PBE+U gives monoclinic Ba₃SrMn₄F₁₆ (space group No. 8) a largest spin moment on one atom of 4.670 μB.
HSE06@PBE gives Mg2HfZrO6 (space group P4/mmm) a calculated smallest direct gap of 2.646 eV.
Experimentally, C (diamond, Fd-3m) has a bulk modulus of 450 GPa. DFT-LDA predicts that rhombohedral graphite (C) (started as C2/m) has a bulk modulus of 173 GPa.
DFT (PBEsol) gives orthorhombic CdSnCu₂O₄ (space group No. 44) (remark: not the ground state) a formation energy of -0.74 eV per atom.
In experiments on unstrained Ag2Te (P21/c), the volume is 22.58 Å³/atom (295 K, diffraction). DFT (PBE) predicts that beta-Ag₂Te (+1.5% biaxial strain in the (001) plane) has a volume of 23.8 Å³ per atom.
In experiments on unstrained CsI (Pm-3m), the volume is 47.62 Å³/atom (diffraction). DFT (PBEsol) gives cubic CsI (space group No. 225) (+3% biaxial strain in the (001) plane) a volume of 58.9 Å³ per atom.
DFT (PBEsol) gives tetragonal HfZrV₂O₈ (space group No. 89) a formation energy of -2.97 eV per atom.
GLLB-SC predicts that trigonal MgZn₃O₄ (space group No. 156) (+1.6% biaxial strain in the (0001) plane, other dimensions held) has a hole mass (harmonic mean over directions) of 0.956 m_e.
DFT (r2SCAN) gives cubic Sb₂Hf₂O₇ (space group No. 227) a hole mass (harmonic mean over directions) of 1.777 m_e.
DFT (PBE) predicts that Cu4InGa3O8 (space group P-3m1) has a lattice constant a of 3.103 Å, a lattice constant c of 23.28 Å, a density of 6.040 g/cm³, a mean distance to the nearest neighbour of 1.918 Å, a shortest distance from Cu to its first shell of neighbours of 1.863 Å and a longest distance from Cu to its first shell of neighbours of 1.868 Å.
MACE-MPA-0 (machine-learned potential) gives LiInTe2 (space group P3m1) a formation energy of -0.60 eV per atom.
vdW-DF predicts that Ti2PtZn (space group P4/mmm) has a density of states within about 0.2 eV of the Fermi level of 1.004 states/eV per atom and a mean Fermi velocity of 2.858 10⁵ m/s.